Computed values

Formula & Space group & Case & Theory & Remark & Result & lab value \\
\hline
In2V2O7 & Fd-3m & - & r2SCAN meta-GGA & - & calculated band gap 0.00 eV & - \\
Ge3Te4 & R-3m & - & HSE06+D3 & - & volume 25.4 Å³ per atom & - \\
orthorhombic Ca2Si & Pnma & - & HSE06 hybrid DFT & - & calculated band gap 0.71 eV & band gap 0.9 eV (298 K, from conductivity slope or optical absorption edge, not stated which) \\
GaSc$_2$C MAX phase & - & (10$\bar{1}$1) face & r2SCAN meta-GGA & - & surface energy 1.24 J/m² & - \\
B2 RuSc & - & - & r2SCAN meta-GGA & - & formation energy -0.56 eV per atom & formation enthalpy -89 kJ/mol (powder, direct synthesis calorimetry) \\
rhombohedral DySiO & R$\bar{3}$m, #166 & - & r2SCAN+rVV10 & 4f levels left out & calculated band gap 0.78 eV & - \\
monoclinic CuP$_2$ & P2$_1$/c, #14 & - & r2SCAN meta-GGA & - & lattice thermal conductivity in its best direction at 300 K by the Boltzmann equation in r2SCAN 3.35 W/(m K) & - \\
pseudowollastonite-type SrSiO$_3$ & - & - & r2SCANh & - & static dielectric constant 7.0 & static permittivity 7 (approximate value) \\
orthorhombic Ag$_2$Te$_3$ & Fdd2, #43 & - & r2SCAN+rVV10 & - & plasma frequency along a 3.51 eV; plasma frequency along b 2.88 eV; plasma frequency along c 1.96 eV; highest plasma frequency of any direction 3.51 eV & - \\
Mg9Ag11In4 & Cmmm & - & r2SCAN meta-GGA & - & redness a* less yellowness b* -0.5 & - \\
Mn2CrSbO6 & P21/c & (011) surface & r2SCAN meta-GGA & - & surface energy 0.93 J/m² & - \\
YSbS3 & P21/m & - & r2SCAN+D4 & - & formation energy -1.34 eV per atom & - \\